Computed values

When GeSe (orthorhombic (GeS-type, Pnma)) is measured, the ionisation energy is 5.47 eV (photoemission). Calculations on a sheet of α-GeSe (Pnma) (1 layer) with LDA yield an ionization energy of 4.7 eV.

With HSE06@PBE, we obtain for a nanosheet of Pb$_{3}$SnO$_{4}$ (No. 25) (number of layers: 1) a theoretical band gap of 3.3 eV.